{"compound": "CuAu-ordered Ga₀.₅Al₀.₅As", "method": "RPBE", "average ε∞": 10.64}
{"compound": "Hg₄SSeTe₂", "space_group": "P3m1", "method": "MACE-MPA-0 (machine-learned potential)", "bulk modulus B [GPa]": 38}
{"compound": "Al₂GaAsSb₂", "space_group": "Imm2", "system": "at 1.5 gigapascals", "method": "MACE-MPA-0 (machine-learned potential)", "lowest Γ-point phonon frequency excluding acoustic modes (imaginary reported as negative) [cm⁻¹]": 67.45}
{"compound": "IrTaTe₄", "system": "sheet", "method": "LDA", "WF [eV]": 4.65}
{"compound": "NbTaO₅", "space_group": "Pm", "system": "+1% uniaxial strain parallel to [001]", "method": "LDA", "reciprocal of the direction-averaged inverse hole effective mass [m₀]": 1.948, "strain energy per atom [meV/atom]": 0.585, "uniaxial stress σ (positive in tension) [GPa]": 1.505}
{"compound": "tapiolite Ta₂FeO₆", "system": "NSP calculation", "method": "PBEsol+U", "remark": "doubtful: it includes the strain energy of another functional's geometry", "total energy with respect to the ferromagnetically initialised solution [meV per Fe atom]": 1980}
{"compound": "MgZn2O3", "space_group": "P3m1", "system": "at 12 GPa", "observed": "MgZn2O3 (alloy, P63mc): band gap = 3.99 eV (film, optical transmission)", "method": "GW (G0W0 from PBE)", "calculated electronic band gap [eV]": 2.98}
{"compound": "NbTa₂TiC₄", "space_group": "R3m", "system": "+2% (0001) biaxial strain", "method": "r2SCAN", "DOS within ~0.2 eV of EF [states/eV per atom]": 0.307}
{"compound": "Tl-2201 (CuBa₂Tl₂O₆)", "space_group": "I4/mmm", "system": "+2.25% (100) biaxial strain", "method": "PBE", "remark": "doubtful", "lattice strain perpendicular to the (100) planes [%]": -1.532}
{"compound": "SnAg₃P₇", "space_group": "P2₁/m", "method": "PBEsol", "calculated electronic band gap [eV]": 0.39}
{"compound": "WTiCN", "space_group": "P3", "system": "at 5 gigapascals", "method": "PET-OMat-S (machine-learned potential)", "volume [Å³ per atom]": 10.7}
{"compound": "WCrN₂", "space_group": "Imm2", "method": "AM05", "magnetic moment [μ_B/atom]": 0.24}